In the lab, TaMn2 (P63/mmc) shows a formation enthalpy of -43.51 kJ/mol (C14 Laves, MgZn2-type, high-temperature direct synthesis calorimetry).
Task: estimate the r2SCAN0 result for TaMn$_2$ Laves phase.
Answer: formation energy 0.17 eV per atom

Task: estimate the HSE06+D3 result for CuF [F-43m].
Answer: lattice constant a 4.810 Å